DFT results

Task: estimate the DFT-r2SCAN result for Y<sub>4</sub>RhGa<sub>3</sub> (space group Pmm2, no. 25).
Answer: density 5.97 g/cm³, energy above competing phases 39 meV/atom, cohesive energy 4.56 eV/atom and states at Fermi level 0.87 per eV per atom

Task: estimate the DFT-r2SCAN result for rhombohedral BaTiO<sub>3</sub>.
Answer: volume 13.0 Å³ per atom
As measured, it has a volume of 12.85 Å³/atom (diffraction).

Q: What does r²SCAN+rVV10 give for the Ba<sub>2</sub>TaS<sub>4</sub> (1 1 0) surface (space group I4/mmm, no. 139)?
A: The surface energy is 0.67 J/m².

Q: What does DFT-r2SCAN give for the L12 YIn<sub>3</sub> (2 1 1) surface?
A: The surface energy is 0.83 J/m².

Task: estimate the r²SCAN0 result for Ba<sub>3</sub>GeO<sub>5</sub> (space group I4/mcm, no. 140).
Answer: calculated band gap 5.80 eV

Q: What does HSE06 with spin-orbit coupling give for chalcopyrite MgSnAs<sub>2</sub>?
A: The inversion energy by HSE06 (negative if inverted) is 1.07 eV, the band gap by HSE06 with spin-orbit coupling is 1.07 eV and the topological band gap by HSE06 is 0.00 eV.

Task: estimate the DFT-HSE06 result for Sr<sub>2</sub>Fe<sub>3</sub>O<sub>3</sub>Se<sub>2</sub> (space group Pbam, no. 55).
Answer: calculated band gap 3.22 eV

Q: What does DFT-r2SCAN give for Pd<sub>2</sub>Te (space group Pnma, no. 62)?
A: The volume is 19.0 Å³ per atom.

Task: estimate the an independent-particle absorption spectrum (r²SCAN+rVV10, shifted to G0W0's gap) result for Ba2ZnSb2 (space group Ibam).
Answer: long-wave birefringence by independent particles 0.225, spread of the onset of absorption between polarisations 0.17 eV, long-wave refractive index by independent particles 3.14, electronic permittivity by independent particles 9.87 and calculated height of the onset of absorption above the band gap 0.29 eV

Q: What does DFT-HSE06 give for CuSnON (space group Pmc21)?
A: The calculated least direct gap is 2.06 eV, the density is 5.32 g/cm³ and the energy above competing phases is 287 meV/atom.

Q: What does DFT-HSE06 give for HgPt<sub>2</sub>S<sub>3</sub> (space group P-3m1, no. 164)?
A: The calculated band gap is 0.00 eV.

Task: estimate the DFT-HSE06 result for CdBeSe<sub>2</sub> (space group I-42d, no. 122) (temperature: 300).
Answer: lattice thermal conductivity in its best direction at 300 K by the Boltzmann equation in HSE06 8.18 W/(m K), mean lattice thermal conductivity with one isotope of each element at 300 K by the Boltzmann equation in HSE06 8.00 W/(m K), share of the heat-carrying phonons' scattering that is by four-phonon collisions at 300 K by the Boltzmann equation in HSE06 9.0 %, free path beyond which half of the heat is carried at 300 K by the Boltzmann equation in HSE06 178.4 nm, lattice thermal conductivity along a at 300 K by the Boltzmann equation in HSE06 8.18 W/(m K) and lattice thermal conductivity along b at 300 K by the Boltzmann equation in HSE06 8.18 W/(m K)